BrF3 [Cmc21], +1% biaxial strain in the (001) plane, other dimensions held
functional: r2SCAN+D3(BJ)
hole conductivity effective mass (directional harmonic mean): 2.155 m₀

tetragonal CoPdSi2 [P4/mmm]
functional: PET-OMat-S (machine-learned potential)
softest optical mode frequency at q = 0 (negative if unstable): 36.34 cm-1

CdSnO3 [C2/m]
functional: DFT (LDA)
conduction-band effective mass: 0.13 m₀

orthorhombic GeSi5C2 [Pmm2], +1% biaxial strain in the (001) plane
functional: PBE+D3
DOS within ~0.2 eV of EF: 0.060 states/eV per atom

Li4CuNiO4 [Aea2]
functional: PBE+U
formation energy per atom: -1.56 eV atom⁻¹

h-boron nitride [P6_3/mmc], -2% uniaxial strain along [11-20]
functional: GFN1-xTB (tight binding)
calculated min. direct gap: 3.415 eV
lab value: BN (hexagonal (h-BN), P63/mmc): smallest direct gap 6.4 eV (film, 300 K, photocurrent spectroscopy)

orthorhombic HfTiTa2O8 [C222]
functional: DFT (r2SCAN)
remark: doubtful
DOS within ~0.4 eV of EF: 0.272 states/eV per atom
degree of spin polarisation around EF: 60.23 %

tetragonal In2Ga5N7 [I-4m2], +1.6% biaxial strain in the (001) plane
functional: DFT-PBEsol
out-of-plane strain ε⊥ for the (001) orientation: -1.857 %